Pb<sub>3</sub>Sn<sub>2</sub>Se<sub>2</sub>Te<sub>3</sub> in No. 107 (+3% strain applied along the [110] axis) was studied in r2SCAN meta-GGA, where its average electron effective mass equals 0.34 m₀.
Within PBE+D3(BJ), TaAlF5 in Immm is found to have a longest Al bond length in the first coordination shell of 1.858 Å.
Cd<sub>5</sub>S<sub>2</sub>SeTe<sub>2</sub> in No. 160 ([0001] axis strained by -2.25%, remaining dimensions unchanged) was studied in PET-MAD-S 1.6 (machine-learned potential) (remark: without LO-TO splitting), where its highest optical phonon frequency at Γ equals 286 1/cm.
Within DFT (PBE), KLaHf<sub>2</sub>O<sub>6</sub> in No. 38 is found to have a computed E<sub>g</sub> of 3.68 eV.
Within rVV10, InSc<sub>5</sub>N<sub>5</sub>Sb in No. 156 is found to have an average DOS within approximately ±0.4 eV of the Fermi level of 0.179 states/eV per atom, a polycrystalline shear modulus in the Voigt-Reuss-Hill approximation of 34.82 GPa, an E<sub>VRH</sub> of 94.37 GPa, a single-crystal elastic constant C11 of 156.0 GPa, a single-crystal elastic constant C12 of 88.64 GPa and a single-crystal elastic constant C13 of 86.05 GPa.
Sc<sub>3</sub>GaO<sub>6</sub> in No. 146 (at a pressure of 12 GPa) was studied in DFT-LDA (remark: doubtful), where its harmonic mean of the directional hole effective masses equals 1.353 m₀.
Sn4S5Se3 in Cm was studied in PET-OMAD-S+D3(BJ) (machine-learned potential), where its lowest zone-centre optic mode frequency (negative when imaginary) equals 37.83 1/cm.
Ge<sub>8</sub>SSe<sub>7</sub> in No. 6 was studied in HSE06 hybrid DFT, where its computed lowest direct band-gap energy E<sub>dir</sub> equals 1.247 eV.
When unstrained BN (wurtzite, P63mc) is measured, a = 2.55 Å (300 K) and the density is 3.48 g/cm³ (300 K). wurtzite BN (biaxially strained by -3% in the (0001) plane) was studied in DFT (PBEsol), where its cell parameter a equals 2.466 Å, its lattice parameter c equals 4.219 Å, its ρ equals 3.710 g/cm³, its mean nearest-neighbor separation equals 1.521 Å, its shortest bond length from N to its first coordination sphere equals 1.521 Å and its longest N bond length in the first coordination shell equals 1.573 Å.
CsRbPtCl<sub>6</sub> in No. 216 (at a pressure of 3 GPa) was studied in HSE06@PBE, where its computed E<sub>g</sub> equals 3.04 eV.
Within rev-vdW-DF2, Al2PCl2Br in P2/m is found to have a harmonic mean of the directional hole effective masses of 1.229 m₀.
BaSrTi<sub>2</sub>O<sub>6</sub> in No. 225 (-4.5% strain applied along the [111] axis) was studied in PET-OMat-S (machine-learned potential), where its volume equals 12.4 Å³/atom.
Within PBE+D3(BJ), Ga<sub>4</sub>Te<sub>2</sub>SeS in No. 156 (biaxially strained by -1.2% in the (0001) plane) is found to have an elastic strain energy of 2.250 meV per atom and a mean in-plane stress (negative in compression) of -1.164 GPa.
Experiment gives unstrained Se (P3221) a volume of 27.10 Å³/atom (diffraction). t-Se (biaxially strained by +0.8% in the (0001) plane) was studied in PBE+D3(BJ), where its volume equals 24.7 Å³/atom.
In the lab, unstrained ZrO2 (monoclinic, P21/c) shows a highest zone-centre phonon of 757 cm⁻¹ (highest Raman-active mode, Raman spectroscopy). Within DFT (PBE), rutile-type ZrO<sub>2</sub> in No. 136 (biaxially strained by +3.6% in the (001) plane) (remark: without LO-TO splitting) is found to have a highest optical phonon frequency at Γ of 691 1/cm.
Within PBE+D3(BJ), NbWMo<sub>2</sub>S<sub>8</sub> in No. 187 (at a pressure of 1 GPa) is found to have an average DOS within approximately ±0.4 eV of the Fermi level of 0.187 states/eV per atom.
Experiment gives Ag (Fm-3m) a volume of 17.06 Å³/atom (diffraction). Within PET-OMat-S (machine-learned potential), Ag in No. 166 is found to have a volume of 17.8 Å³/atom.
Ba3HfSn2O9 in Cmmm was studied in SevenNet-l3i5 (machine-learned potential), where its E<sub>form</sub> equals -2.60 eV per atom.
Within r2SCAN meta-GGA, Ga3Al4NAs6 in R3m is found to have a cell parameter a of 3.898 Å, a lattice parameter c of 66.98 Å, a ρ of 4.412 g/cm³ and a mean nearest-neighbor separation of 2.340 Å.
Within r2SCAN meta-GGA, ZrGeO<sub>4</sub> in No. 31 (under biaxial strain of +3% in the (100) plane, other dimensions fixed) (remark: doubtful) is found to have an elastic strain energy of 26.82 meV per atom.
TaP in No. 109 was studied in r2SCAN meta-GGA, where its lowest zone-centre optic mode frequency (negative when imaginary) equals 141.1 1/cm.
RuCo<sub>4</sub>Si<sub>10</sub> in No. 12 (at a pressure of 4 GPa) was studied in DFT (PBE), where its longest Si bond length in the first coordination shell equals 2.850 Å and its volume change equals -2.218 %.
Within DFT (PBEsol), SnSi2CGe2 in P3m1 is found to have a cell parameter a of 3.791 Å, a lattice parameter c of 9.332 Å, a ρ of 4.750 g/cm³ and a mean nearest-neighbor separation of 2.189 Å.
Within MACE-MPA-0+D3(BJ) (machine-learned potential), Hf<sub>3</sub>Zr<sub>2</sub>S<sub>3</sub>Se<sub>7</sub> in No. 156 (under biaxial strain of +1.5% in the (0001) plane, other dimensions fixed) is found to have an elastic strain energy of 4.409 meV per atom and a mean in-plane stress (negative in compression) of 1.924 GPa.
When Al (Fm-3m) is measured, the bulk modulus is 75.2 GPa. face-centered cubic Al was studied in DFT-LDA, where its incompressibility equals 85 GPa.
BiSbSeTe2 in R3m was studied in PBE+D3(BJ), where its polycrystalline shear modulus in the Voigt-Reuss-Hill approximation equals 24.56 GPa, its E<sub>VRH</sub> equals 60.90 GPa, its single-crystal elastic constant C11 equals 82.84 GPa, its single-crystal elastic constant C12 equals 20.02 GPa, its single-crystal elastic constant C13 equals 26.37 GPa and its single-crystal elastic constant C33 equals 48.28 GPa.
AgAuF<sub>4</sub> in No. 140 (biaxially strained by -2% in the (001) plane) was studied in r2SCAN meta-GGA, where its elastic strain energy equals 2.561 meV per atom and its mean in-plane stress (negative in compression) equals -1.125 GPa.
Within LAK, Fe2PdPt3Ni2 in Pmmm is found to have a net spin moment of 1.28 μ_B/atom.
Within DFT-LDA, Sn<sub>4</sub>GePb<sub>7</sub> in No. 8 (remark: doubtful: it includes the strain energy of another functional's geometry) is found to have an E<sub>form</sub> of 0.22 eV per atom.
Within DFT-LDA, Zn<sub>4</sub>HfSiO<sub>8</sub> in No. 82 (remark: doubtful) is found to have a harmonic mean of the directional hole effective masses of 2.774 m₀.
WMo in No. 65 (+4.5% [100]/[001] shear strain) was studied in r2SCAN+SOC, where its average DOS within approximately ±0.2 eV of the Fermi level equals 0.462 states/eV per atom.
Within r2SCAN meta-GGA, Mg<sub>2</sub>Cd<sub>3</sub>Hg<sub>3</sub>S<sub>8</sub> in No. 16 is found to have an average electron effective mass of 0.16 m₀.